| formula | space group | case | theory | remark | result | observed |
|---|---|---|---|---|---|---|
| K2PbCuBr6 | Fm-3m | - | PBEsol | - | mean atomic volume 31.4 Å³ per atom | - |
| YSc2N3 | P4/mmm | - | PBEsol | - | lattice constant a 3.267 angstrom; unit-cell edge length c 13.79 angstrom; calculated density 4.986 g/cm^3; mean nearest-neighbour (NN) spacing 2.246 angstrom; shortest Sc–neighbor distance in the first coordination shell 2.178 angstrom; longest Sc bond length in the first coordination shell 2.371 angstrom | - |
| HfTiVN3 | P-3m1 | P-3m1 order with 0% unlike pairs | PBE | doubtful: it includes the strain energy of another functional's geometry | total-energy difference E − E(ordered P3m1) 5.165 meV/atom | - |
| YTaO4 | I-4m2 | keeping the ScTaO4 lattice | r2SCAN | doubtful | effective mass of electrons 0.47 m₀ | - |
| TaNbS5 | I4mm | - | SevenNet-l3i5 (machine-learned potential) | doubtful: it relaxed to a cell whose proportions differ from the given one's by over 8% | enthalpy of formation -0.52 eV atom⁻¹ | - |
| CoCu | Cmmm | at 5 GPa | r2SCAN | - | net magnetic moment μ 0.87 Bohr magnetons per atom | - |
| BiOI | - | sheet, +1% uniaxial strain along a shortest lattice vector | LDA | - | mean nearest-neighbour (NN) spacing 2.653 angstrom; vertical distance between the top and bottom atoms 6.030 angstrom; shortest I–neighbor distance in the first coordination shell 3.324 angstrom; longest I bond length in the first coordination shell 4.233 angstrom; transverse in-plane strain ε_trans -0.343 % | - |
| WC-type WN | - | biaxially strained by -1.2% in the (0001) plane | PBE | - | lattice constant a 2.837 angstrom; unit-cell edge length c 2.937 angstrom; calculated density 16.05 g/cm^3; mean nearest-neighbour (NN) spacing 2.200 angstrom; shortest W–neighbor distance in the first coordination shell 2.200 angstrom; longest W bond length in the first coordination shell 2.200 angstrom | WN (hexagonal, WC type (Bh), P-6m2): a = 2.893, c = 2.826 Å (possibly oxygen-containing); unstrained WN (hexagonal, P-6m2): density = 15940 kg/m³ |
| TiVS4 | P-3m1 | - | LAK | - | density of states N(E) averaged over approximately EF ± 0.2 eV 0.198 states/eV per atom; degree of spin polarisation around EF 56.05 %; largest local magnetic moment (spin contribution) 1.145 μB | - |
| ZrGeSi2O8 | P2/m | - | rigid-ion Morse (force field) | - | mean atomic volume 9.7 Å³ per atom | - |
| MnFePtNi | Pmmm | - | SevenNet-l3i5 (machine-learned potential) | - | enthalpy of formation -0.18 eV atom⁻¹ | - |
| AuPd3In4 | P3m1 | - | MACE-MPA-0 (machine-learned potential) | - | mean atomic volume 20.3 Å³ per atom | - |
| ScFe3Pt3P4 | Amm2 | ferromagnetic (001) planes stacked antiferromagnetically | PBE | - | density of states N(E) averaged over approximately EF ± 0.4 eV 0.541 states/eV per atom; largest local magnetic moment (spin contribution) 0.703 μB; ΔE relative to the FM-initialized calculation 5.82 meV per Fe atom | - |
| KTi2CP | P4mm | biaxially strained by -2.25% in the (110) plane | PBE | doubtful | density of states N(E) averaged over approximately EF ± 0.2 eV 0.328 states/eV per atom | - |
| B2 NiAl | Pm-3m | - | PBEsol | without LO-TO splitting | highest phonon wavenumber at q = 0 (without LO–TO splitting) 303 cm^-1 | - |
| ordered GeS0.2Se0.4Te0.4 | Imm2 | - | rev-vdW-DF2 | doubtful: it includes the strain energy of another functional's geometry | enthalpy of formation -0.18 eV atom⁻¹ | - |
| ordered HfS1.5Se0.5 | P3m1 | - | MACE-MPA-0 (machine-learned potential) | doubtful: it includes the strain energy of another functional's geometry | enthalpy of formation -1.51 eV atom⁻¹ | - |
| La-123 (Ba2LaCu3O7) | - | biaxially strained by -1.5% in the (001) plane | PET-OMAD-S (machine-learned potential) | - | strain energy per atom 4.910 meV/atom; average in-plane stress (tensile positive) -3.978 GPa | - |
| spinel GeFe2O4 | - | spin polarization neglected | r²SCAN+rVV10 | doubtful | density of states N(E) averaged over approximately EF ± 0.4 eV 0.517 states/eV per atom | - |
| Pt3SSe5 | P3m1 | - | PBE+D3(BJ) | - | density of states N(E) averaged over approximately EF ± 0.2 eV 0.214 states/eV per atom | - |
| PtAl2 | P-3m1 | - | revPBE | - | enthalpy of formation -0.53 eV atom⁻¹ | PtAl2 (Fm-3m): formation enthalpy = -252 kJ/mol (quoted from the de Boer and Pretorius compilations) |
| CsCl-type InTe | - | - | r2SCAN | - | K0 42 GPa | bulk modulus = 90.2 GPa (8-coordinate, high-pressure phase) |
| TmHoMnB2 | Pnma | - | PBE | - | lattice constant a 6.508 angstrom; cell length b 5.124 angstrom; unit-cell edge length c 10.12 angstrom | - |
| trigonal Te | - | - | AM05 | - | Voigt–Reuss–Hill shear modulus 20.53 GPa; E_VRH 50.32 GPa; C11 46.97 GPa; C12 11.46 GPa; C13 25.32 GPa; C33 71.54 GPa | shear modulus = 15.7 GPa (291 K), Young's modulus = 41 GPa, C11 = 32.57 GPa (trigonal, single crystal, 298 K), C12 = 9 GPa (single crystal, 293 K, ultrasonic), C13 = 24.5 GPa (single crystal), C33 = 70.8 GPa (trigonal, single crystal, 298 K) |
| PbO | P4_2/mmc | - | r2SCAN | - | K0 67 GPa | PbO (phase not stated): bulk modulus = 23.1 GPa |
| AuP2SbSe6 | C2 | - | PBE+D3(BJ) | - | effective mass of electrons 0.50 m₀ | - |
| PbGeF8 | C2/m | keeping the SnGeF8 lattice | r²SCAN+rVV10 | - | calculated direct band gap 3.188 eV | - |
| NiO | R-3m | - | WC | doubtful | hole conductivity effective mass (directional harmonic mean) 1.002 m₀ | NiO (rocksalt, Fm-3m): hole mass = 6 m_e |
| ordered PtPdSi1.5Ge0.5 | Pm | - | PET-OMat-S (machine-learned potential) | - | lowest Γ-point phonon frequency excluding acoustic modes (imaginary reported as negative) 47.68 cm^-1 | - |
| AuBiSe2 | P3m1 | - | MACE-MPA-0 (machine-learned potential) | without LO-TO splitting | highest phonon wavenumber at q = 0 (without LO–TO splitting) 137 cm^-1 | - |
| GaBAsBi | R3m | - | PET-OMat-S (machine-learned potential) | doubtful: it includes the strain energy of another functional's geometry | enthalpy of formation 0.24 eV atom⁻¹ | - |
| WTiO4 | I-4m2 | +2% (001) biaxial strain, out-of-plane dimension fixed | PBE | - | density of states N(E) averaged over approximately EF ± 0.2 eV 0.425 states/eV per atom; strain energy per atom 17.48 meV/atom; average in-plane stress (tensile positive) 11.64 GPa | - |